| Formula | Space group | Case | experiment | Method | Remark | Result |
|---|---|---|---|---|---|---|
| Co2 Ge2 U1 | No. 139 | biaxial ε_∥ = +0.8%, (001) plane | - | WC | doubtful: the cells may be in different spin or electronic states, so their differences needn't come from the stated change | magnetic moment 0.00 Bohr magnetons per atom |
| SO2 | Aea2 | - | - | HSE06+D3 | - | computed E_g (direct) 5.179 eV; harmonic average of the effective mass of holes over crystal directions 2.058 mₑ |
| NaCaPbNbO6 | F-43m | - | - | PBEsol | - | frequency of the lowest Γ-point optical mode (negative values denote imaginary frequencies) -208.8 cm⁻¹ |
| O9 Pb1 Ta7 | No. 123 | - | - | HSE06 | - | atomic volume 12.6 A^3/atom |
| Bi4 Cs1 Te6 | No. 12 | (100) biaxial strain, ε_∥ = +2%, ε_⊥ = 0 | unstrained Bi4 Cs1 Te6 (C2/m): band gap = 0.1 eV (powder, 295 K, infrared diffuse reflectance) | WC | - | computed E_g (direct) 0.458 eV |
| Mn1 Se4 Ti1 V1 | No. 8 | up-up-down-down spin configuration | - | WC | - | magnetic moment 0.00 Bohr magnetons per atom |
| Ba6 S1 Se4 | No. 12 | biaxial ε_∥ = +2%, (100) plane | - | PET-OMat-S (machine-learned potential) | - | E_strained − E_unstrained 4.950 meV per atom; ⟨σ_∥⟩ (tension positive) 0.980 GPa |
| Hg1 Li2 S3 Se1 Si1 | No. 9 | - | - | r2SCAN | - | conduction-band effective mass 0.20 mₑ |
| Se1 Sn3 Te2 | No. 164 | ε_[0001] = -1%, uniaxial | - | r2SCAN | - | E_strained − E_unstrained 0.449 meV per atom; applied uniaxial stress (σ > 0 for tension) -0.468 GPa |
| Hf1 Pt1 S6 Sn1 | No. 149 | - | - | rev-vdW-DF2 | - | atomic volume 22.0 A^3/atom |
| Au4Ni | I4/mmm | - | - | r2SCAN | - | density of electronic states g(E) within roughly 0.2 eV on either side of the Fermi level 0.465 states/eV per atom |
| B4 Fe1 Ni7 | No. 35 | [001], [010] shear strain component = +4.5% | - | HSE12 | - | magnetic moment 0.41 Bohr magnetons per atom |
| Cl6 Rh1 Zn1 | No. 148 | - | - | SevenNet-l3i5 (machine-learned potential) | - | compression modulus 32 GPa |
| Co1 Fe3 Pt4 | No. 139 | - | - | SOGGA | not the ground state; doubtful: the cells may be in different spin or electronic states, so their differences needn't come from the stated change | magnetic moment 1.06 Bohr magnetons per atom |
| Hg1 I1 Sb1 Se2 | No. 12 | - | - | r2SCAN | - | atomic volume 31.2 A^3/atom |
| Au1 Tl1 | No. 62 | - | - | LDA | - | density of electronic states g(E) within roughly 0.2 eV on either side of the Fermi level 0.326 states/eV per atom |